First-principles data

| crystal | space group | case | theory | remark | volume per atom [A^3/atom] | experiment |
|---|---|---|---|---|---|---|
| trigonal Ga5AlN5P | #156 | - | DFT-LDA | - | 12.5 | - |
| WGa2B2 | Imm2 | - | DFT (PBEsol) | - | 12.3 | - |
| willemite-II trisilicon tetranitride | #220 | +2% [001] uniaxial strain | SevenNet-0 (machine-learned potential) | - | 9.8 | unstrained Si3N4 (P63/m): volume = 10.42 Å³/atom (diffraction) |
| monoclinic ordered Sn0.5Ge0.5Te | #12 | +0.75% (100) biaxial strain | DFT (PBE) | - | 30.4 | - |
| tetragonal ordered Zr0.5Hf0.5O2 | #123 | - | DFT (PBE) | - | 10.9 | - |
| tetragonal GeBiSbSe4 | #119 | - | DFT (PBE) | - | 27.6 | - |
| rhombohedral HfVO4 (hafnium vanadium oxide) | #166 | - | MACE-MPA-0 (machine-learned potential) | - | 10.1 | - |
| Cs2TiCl6 | Fm-3m | - | DFT (PBEsol) | - | 29.1 | volume = 29.64 Å³/atom (diffraction) |
| ScGe2TaO6 | Pmm2 | - | MACE-MPA-0 (machine-learned potential) | - | 13.9 | - |
| Sr2HfGeO6 | Fm-3m | - | r2SCAN meta-GGA | - | 12.3 | - |
| cubic MgCuAl4O8 (magnesium copper aluminum oxide) | #216 | -2% [001] uniaxial strain | DFT (PBEsol) | - | 9.4 | - |
| tetragonal ordered Sn0.5Ge0.5C7 | #115 | - | RPBE+D3 | - | 7.7 | - |
| SmAlGe | I41md | - | DFT-LDA | - | 21.3 | - |
| trigonal Zr3Se5Te | #156 | - | r2SCAN+D3(BJ) | doubtful | 26.4 | - |
| orthorhombic IrPtSi2 (iridium platinum silicide) | #31 | - | r2SCAN meta-GGA | - | 14.6 | - |
| tetragonal intermetallic RuCuAl4 | #123 | +2% (001) biaxial strain | r2SCAN meta-GGA | - | 17.0 | - |
| monoclinic Zr4Cr3N7 (zirconium chromium nitride) | #12 | -3% [100] uniaxial strain | DFT (PBEsol) | - | 10.4 | - |
| tetragonal intermetallic Au2PdIn | #123 | -2% (001) biaxial strain | DFT-LDA | - | 16.6 | - |
| trigonal ordered HgS0.5Te0.5 | #156 | - | r2SCAN meta-GGA | - | 30.8 | - |
| rhombohedral Co3Ni2Si10 (cobalt nickel silicide) | #166 | -3% [1-100] uniaxial strain | r2SCAN meta-GGA | - | 12.5 | - |
| Li2MnCoP2 | P-4m2 | - | WC | - | 13.3 | - |
| rhombohedral indium gallium zinc oxide (InGaZnO4) | #160 | +0.75% (0001) biaxial strain | PET-OMAD-S (machine-learned potential) | - | 11.8 | - |
| trigonal ordered Mg0.25Zn0.75O | #156 | - | rigid-ion Morse (force field) | - | 11.7 | - |
| monoclinic Hf2ZrTiS8 (hafnium zirconium titanium sulfide) | #10 | -2% (001) biaxial strain | SevenNet-0+D3(BJ) (machine-learned potential) | - | 20.2 | - |